Calculated properties

r2SCAN predicts that Pd2Tl [Pnma] has a shear modulus of 29 GPa and an E-modulus of 82 GPa.
r2SCAN+rVV10 gives Nd3CaO4Se2Br [Amm2, orthorhombic] a shear modulus of 31 GPa and an E-modulus of 82 GPa.
r2SCAN+U+rVV10 gives hexagonal Li2O2 [P63/mmc] a shear modulus of 60 GPa and an E-modulus of 146 GPa.
r2SCAN gives Co2Y3Ge3 [Cmcm, orthorhombic] a shear modulus of 67 GPa and an E-modulus of 163 GPa.
r2SCAN+rVV10 predicts that In3Te2 [R-3m, rhombohedral] has a shear modulus of 20 GPa and an E-modulus of 51 GPa.
r2SCAN+rVV10 predicts that Be2MgTe3 [Cc, monoclinic] has a shear modulus of 27 GPa and an E-modulus of 69 GPa.
r2SCAN+rVV10 gives TiScSb [P4/nmm, tetragonal] a shear modulus of 49 GPa and an E-modulus of 126 GPa.
r2SCAN gives UK2O4 [I4/mmm, tetragonal] a shear modulus of 31 GPa and an E-modulus of 80 GPa.
r2SCAN+rVV10 predicts that delafossite CuLaO2 [R-3m, rhombohedral] has a shear modulus of 26 GPa and an E-modulus of 72 GPa.
r2SCAN+rVV10 predicts that Cu2HgSiTe2Se2 [C2] has a shear modulus of 24 GPa and an E-modulus of 64 GPa.
r2SCAN gives Sn7Ni2Nd3 [Cmmm, orthorhombic] a shear modulus of 42 GPa and an E-modulus of 106 GPa.
r2SCAN predicts that Ruddlesden–Popper Ru2Sr3O7 [I4/mmm, tetragonal] has a shear modulus of 81 GPa and an E-modulus of 206 GPa.
r2SCAN predicts that ZnMn2N [Cmcm, orthorhombic] has a shear modulus of 76 GPa and an E-modulus of 183 GPa.
r2SCAN+rVV10 gives RbSb5S8 [Cm, monoclinic] a shear modulus of 11 GPa and an E-modulus of 28 GPa.
r2SCAN gives CaLi2SiO4 [I-42m, tetragonal] a shear modulus of 60 GPa and an E-modulus of 151 GPa.
r2SCAN+rVV10 gives GaAg2BS4 [I-4, tetragonal] a shear modulus of 17 GPa and an E-modulus of 48 GPa.
r2SCAN+rVV10 gives Be4Te3Se [P-4m2, tetragonal] a shear modulus of 46 GPa and an E-modulus of 111 GPa.
r2SCAN+rVV10 predicts that BiNbTi2 [P42/mmc, tetragonal] has a shear modulus of 34 GPa and an E-modulus of 93 GPa.
r2SCAN+U gives MnTlF4 [C2/c, monoclinic] a shear modulus of 16 GPa and an E-modulus of 42 GPa.
r2SCAN predicts that MgLi2GeO4 [Pc, monoclinic] has a shear modulus of 46 GPa and an E-modulus of 117 GPa.
r2SCAN+rVV10 gives Zn3Ag2 [C2/m, monoclinic] a shear modulus of 29 GPa and an E-modulus of 81 GPa.
In experiments on Fe3Si (Fm-3m), the shear modulus is 88 GPa (experimental value quoted from Rausch and Kayser) and the Young's modulus is 203.07 GPa. r2SCAN predicts that Fe3Si [Pm-3n, cubic] has a shear modulus of 103 GPa and an E-modulus of 259 GPa.
r2SCAN gives stannite-type ZnCu2GeSe4 a shear modulus of 30 GPa and an E-modulus of 79 GPa.
r2SCAN predicts that AgSn2Te3 [Immm] has a shear modulus of 21 GPa and an E-modulus of 55 GPa.
r2SCAN gives PdS2 [C2/c, monoclinic] a shear modulus of 37 GPa and an E-modulus of 91 GPa.
r2SCAN+U predicts that Ti2MgO4 [I41/a, tetragonal] has a shear modulus of 66 GPa and an E-modulus of 176 GPa.
r2SCAN+U gives Ca2GeV2O8 [C2/m, monoclinic] a shear modulus of 56 GPa and an E-modulus of 149 GPa.
r2SCAN+rVV10 gives InZnAgTe3 [C2221, orthorhombic] a shear modulus of 17 GPa and an E-modulus of 45 GPa.
r2SCAN predicts that Y2SiSe [Cmcm, orthorhombic] has a shear modulus of 53 GPa and an E-modulus of 130 GPa.
r2SCAN predicts that Al3IrSc3Ge2 [P-62m, hexagonal] has a shear modulus of 85 GPa and an E-modulus of 204 GPa.
r2SCAN+U predicts that α-MnSO4 has a shear modulus of 37 GPa and an E-modulus of 94 GPa.
r2SCAN predicts that Sn4Pd2Ni [C2/m, monoclinic] has a shear modulus of 40 GPa and an E-modulus of 105 GPa.